rhombohedral BaCaF$_{4}$ (space group R-3m), (11-20) surface, film 4.2 angstroms in thickness by PW91 (remark: doubtful: it includes the strain energy of another functional's geometry) => surface energy 0.4 J/m²
orthorhombic Ti$_{2}$HfCN$_{2}$ (space group Imm2), (010) surface, film 8.7 angstroms in thickness by PET-OMat-S (machine-learned potential) => surface energy 1.2 J/m²
monoclinic zinc germanium nitride (space group P2$_{1}$/c), (010) surface, film 12.7 angstroms in thickness by DFT (LDA) (remark: doubtful: it includes the strain energy of another functional's geometry) => surface energy 1.5 J/m²
rock-salt scandium nitride by PW91 => volume 12 Å³ per atom; vs experiment: volume = 11.46 Å³/atom (diffraction)